Calculated properties

WC run on AuCu7 (space group Fm-3m) finished: E_f = 0.02 eV per atom
MS1 run on orthorhombic SrCu2O3 (space group No. 59), -1% [001] uniaxial strain finished: theoretical energy band gap = 0.00 eV
DFT-LDA run on TiRuRhTl (space group F-43m) finished: V/N = 15.4 A^3/atom
DFT (PBEsol) run on monoclinic InScSe2 (space group No. 12) (remark: doubtful: it relaxed to a cell whose proportions differ from the given one's by over 8%) finished: V/N = 24.6 A^3/atom
PET-OMAD-S (machine-learned potential) run on tetragonal Rb2InH5 (space group No. 123), lattice fixed to that of K2InH5 finished: bulk modulus K = 23 GPa
r2SCAN meta-GGA run on tetragonal CoCu3Al2 (space group No. 99) (remark: doubtful: it includes the strain energy of another functional's geometry) finished: E_f = -0.19 eV per atom
SOGGA run on tetragonal Pd9CuSn2 (space group No. 123), -2% [110] uniaxial strain finished: electronic density of states near the Fermi level (within about 0.4 eV) = 0.824 states/eV per atom
DFT (PBEsol) run on YPdTl (space group P-62m) finished: V/N = 21.6 A^3/atom [measured: volume = 21.67 Å³/atom (diffraction)]
PBEsol+D3 run on C2H6Cl2SO (space group P21), at 2 GPa finished: V/N = 10.6 A^3/atom
DFT (PBEsol) run on tetragonal Y6In2CN (space group No. 123) finished: electronic density of states near the Fermi level (within about 0.2 eV) = 0.326 states/eV per atom
MACE-MPA-0 (machine-learned potential) run on tetragonal Sc2PtCu2 (space group No. 139) finished: VRH shear modulus G = 40.03 GPa, aggregate Young's modulus Y (VRH) = 107.4 GPa, single-crystal elastic constant C11 = 149.6 GPa, single-crystal elastic constant C12 = 99.75 GPa, single-crystal elastic constant C13 = 93.66 GPa, single-crystal elastic constant C33 = 141.7 GPa
DFT (PBEsol) run on beta-U3O8 finished: highest spin moment of any atom = 0.636 μB, energy per atom referenced to the Cmmm structure = 5.48 meV per atom